DFT results

HfZr2VN4 (space group No. 5) | MACE-MPA-0 (machine-learned potential) | lowest q = 0 optical phonon frequency ν_opt (minus sign if imaginary) 48.70 cm-1
Zn6Te5Se (space group No. 12) | r2SCAN+SOC | V/N 22.8 Å³/atom
In2SbSe (space group R-3m) | DFT-r2SCAN (remark: doubtful: it includes the strain energy of another functional's geometry) | heat of formation -0.30 eV per atom
AlPd6Te (space group No. 123) | DFT-HSE06 | single-crystal elastic constant C33 206.6 GPa | single-crystal elastic constant C44 53.06 GPa | Voigt-Reuss-Hill Poisson ratio ν_VRH 0.362 | polycrystalline P-wave velocity 4.590 km/s | shear sound speed (polycrystalline) 2.132 km/s | elastic-constant Debye temperature TD 286.8 K
L10-ordered MnGa, ε_[110] = +1%, uniaxial | DFT-PBEsol (remark: not the ground state) | mean strain normal to the load axis -0.695 %
GdNi2Ge2 (space group I4/mmm) | DFT-r2SCAN | total magnetic moment per atom 1.47 Bohr magnetons per atom
YNi4B (space group P6/mmm), at 10 GPa | vdW-DF2 | calculated bandgap energy 0.00 eV; vs observed: YNi4B (P6/mmm) at ambient pressure: band gap = 0 eV (a metal, no gap)
Pb2AlNbO6 (space group No. 225), ε_[110] = -1.2%, uniaxial | DFT-HSE06 | density 8.779 g/cm³ | mean NN distance 2.092 Å | smallest first-neighbour distance of aluminum 1.917 Å | maximum first-shell bond length around aluminum 1.946 Å | mean strain normal to the load axis 0.332 %
BaYMn4P4 (space group P4/mmm), at 3 GPa | DFT-PBEsol | total magnetic moment per atom 0.53 Bohr magnetons per atom
hexagonal Mn3Sn (space group No. 194) | DFT-HSE06 | N(E) within ~0.2 eV of EF 0.468 states/eV per atom | spin polarization around the Fermi energy -59.33 % | Voigt–Reuss–Hill shear modulus 41.31 GPa | VRH-averaged elastic modulus E 101.6 GPa | single-crystal elastic constant C11 100.8 GPa | single-crystal elastic constant C12 30.50 GPa
PtNiAl2 (space group No. 225) | SevenNet-0 (machine-learned potential) | heat of formation -0.84 eV per atom
Ge9Si (space group I-4) | AM05 | V/N 22.9 Å³/atom